First-principles data

crystal; symmetry; theory; V/N [Å3/atom]; experiment
Bi7AlGe8Te20; P3m1; r²SCAN+D4; 31.1; -
α'-strontium orthosilicate; Pnma; HSE; 14.0; -
zinc-blende BeSe; F-43m; r²SCAN; 17.2; -
CaCu3V4O12; Im-3; r²SCAN; 9.6; volume 9.66 Å³/atom (diffraction)